Crystal, Symmetry, Case, experimental value, Functional, Remark, Result
Ge2 Hf1 O8 Ti1, Pm, -, -, MACE-MPA-0 (machine-learned potential), doubtful, cell volume per atom 17 Å^3/atom
Ag2LiScCl6, Fm-3m, at 6 GPa, -, GLLB-SC, -, conduction-band effective mass 0.38 m0
Fe3 N1, P6₃22, +1% equibiaxial strain in (11-20), -, PBEsol, -, out-of-plane strain normal to (11-20) -0.934 %
La2Au2GePb, P3m1, -, -, WC, doubtful, D(E) averaged from about 0.2 eV below to about 0.2 eV above EF 0.136 states/eV per atom
C3 Ge2, R3m, -1% equibiaxial strain in (0001), -, r2SCAN, -, D(E) averaged from about 0.2 eV below to about 0.2 eV above EF 0.147 states/eV per atom
Al1 In3 P2 Sb2, Amm2, -, -, PBE+D3(BJ), doubtful: the gap is so narrow that the bands may be crossed or inverted, computed direct band gap 0.124 eV
rock-salt HfC, Fm-3m, -, -, LDA, -, cell volume per atom 12 Å^3/atom
Al2 P1 Sb1, R3m, -, -, PBE, -, cell volume per atom 25 Å^3/atom
rock-salt CaSe, Fm-3m, -, formation enthalpy = -88 kcal/mol (298 K), PBEsol, -, ΔEf -2.0 eV atom⁻¹
Mg17Gd6Sn6C, Fm-3m, -, -, PBE+U, -, magnetization M 0.0 μ_B/atom
wurtzite BN, -, under uniaxial strain of +0.5% in the [0001] direction, -, MACE-MPA-0 (machine-learned potential), -, ΔE vs. the undeformed cell 0.431 meV per atom; axial stress under uniaxial loading (tensile positive) 4.665 GPa
4H-Si, P63/mmc, -, "Si (diamond, Fd-3m): bulk modulus = 97.7 GPa (0 K)", PBE, -, compression modulus 88 GPa
Ga1 In2 N4 Y1, Pm, under uniaxial strain of +2% in the [001] direction, -, PBEsol, doubtful, directionally averaged hole effective mass (harmonic mean) 1.802 m0
Al2 Ga1 Mn2 Si1, P4mm, -, -, PBEsol, -, magnetization M 0.6 μ_B/atom
ZnCdO2, P4/mmm, +1.2% biaxial strain in the (100) plane, -, r2SCAN, -, cell volume per atom 12 Å^3/atom
D022 TaPd₃, I4/mmm, -, -, LDA, -, D(E) averaged from about 0.2 eV below to about 0.2 eV above EF 0.378 states/eV per atom; average vF 5.123 10⁵ m/s
Au1 Mn1, Pm-3m, at the lattice parameters of MnPd, -, LDA, -, ⟨dNN⟩ 2.600 angstrom; Au-site bond length averaged over the 8 nearest neighbours 2.600 angstrom
fluorite CdF2, Fm-3m, -, volume = 13.03 Å³/atom (diffraction), PET-MAD-S 1.6 (machine-learned potential), -, cell volume per atom 13 Å^3/atom
α-Ga₄GeO₈, -, P = 6 GPa, -, HSE06@PBE, -, computed energy band gap 4.1 eV
Pb1 Se1 Te2 Zn2, Imm2, -, -, LDA, doubtful, conduction-band effective mass 0.25 m0
Mo1 S4 Se4 W3, Pm, under uniaxial strain of +0.75% in the [010] direction, -, PBE+D3(BJ), -, directionally averaged hole effective mass (harmonic mean) 0.760 m0; ΔE vs. the undeformed cell 0.627 meV per atom; axial stress under uniaxial loading (tensile positive) 1.526 GPa
Al1 La2 O6 Sc1, I4/m, +1.6% equibiaxial strain in (001), -, PBE, -, computed energy band gap 3.7 eV
In4PAs3, Pmm2, -, -, PBE, -, cell parameter a 4.336 angstrom; b lattice parameter 8.685 angstrom; lattice constant c 6.124 angstrom; mass per unit volume 5.149 g cm⁻³; ⟨dNN⟩ 2.634 angstrom; minimum first-shell coordination distance d_min of P 2.596 angstrom
white tin (Sn), -, +2% equibiaxial strain in (001), "unstrained Sn (I41/amd): band gap = 0 eV (a metal, no gap)", revTPSS, -, computed energy band gap 0.0 eV
GeSi5N8, Pm, -0.8% uniaxial strain along [100], -, GFN1-xTB (tight binding), -, computed direct band gap 4.163 eV
Se1 Te1 Zr1, R3m, at the lattice parameters of MoSeTe, -, PBE+D3(BJ), -, ⟨dNN⟩ 2.705 angstrom; Zr-site bond length averaged over the 6 nearest neighbours 2.754 angstrom
N2 Sc1 Y1, P4/mmm, -, -, PBEsol, -, ΔEf -1.9 eV atom⁻¹
O2 Ti1, Pnma, -, O2 Ti1 (P42/mnm): volume = 10.38 Å³/atom (diffraction), MACE-MPA-0 (machine-learned potential), doubtful, cell volume per atom 17 Å^3/atom
Ge5 S2 Se3, C2/m, -, -, r²SCAN+rVV10, -, cell volume per atom 21 Å^3/atom
Hf1 Se8 Si2 Sn1, Pmmm, -, -, WC, -, D(E) averaged from about 0.4 eV below to about 0.4 eV above EF 0.342 states/eV per atom
Bi1 Br1 O1, Pnma, "+2.25% biaxial strain in (001), no Poisson relaxation", "Bi1 Br1 O1 (layered Bi1 Br1 O1, P4/nmm): refractive index = 2.2 (nanostructure, at 1550 nm, in the basal plane, spectral ellipsometry)", PBEsol, -, "lowest zone-centre optic mode frequency (negative when imaginary) 31.83 1/cm; orientationally averaged electronic relative permittivity εr,∞ 6.476; n_avg (long-wavelength limit, mean over directions) 2.545"
Al1 N1, P6₃/mmc, -, Al1 N1 (P63mc): band gap = 6.0 eV (direct), HSE06, -, computed energy band gap 3.0 eV